DFT results

When Y₃PdAg₂ (space group #123) is calculated with HSE, the volume per atom is 23.3 Å³/atom.
When SnGe₂STe₂ (space group #8) is calculated with MACE-MPA-0 (machine-learned potential), the volume per atom is 27.8 Å³/atom.
When HfTaCu (space group P4/nmm) is calculated with HSE, the volume per atom is 17.4 Å³/atom.
When TiCu₂Al (space group #225) is calculated with LDA, the volume per atom is 12.8 Å³/atom. Experimentally, it has a volume of 13.66 Å³/atom (diffraction).
When TiRh₂Ga (space group #139) is calculated with PET-OMat-S (machine-learned potential), the volume per atom is 14.4 Å³/atom.
When In4Al2AsSb5 (space group P3m1) is calculated with r2SCAN+D3(BJ), the volume per atom is 31.6 Å³/atom.
When Tl₃H₂F (space group #139) is calculated with HSE (remark: doubtful: it relaxed to a cell whose proportions differ from the given one's by over 8%), the volume per atom is 25.1 Å³/atom.
When Ga₂AlPAs₂ (space group #119) (+1.6% equibiaxial strain in (001)) is calculated with r²SCAN, the volume per atom is 22.3 Å³/atom.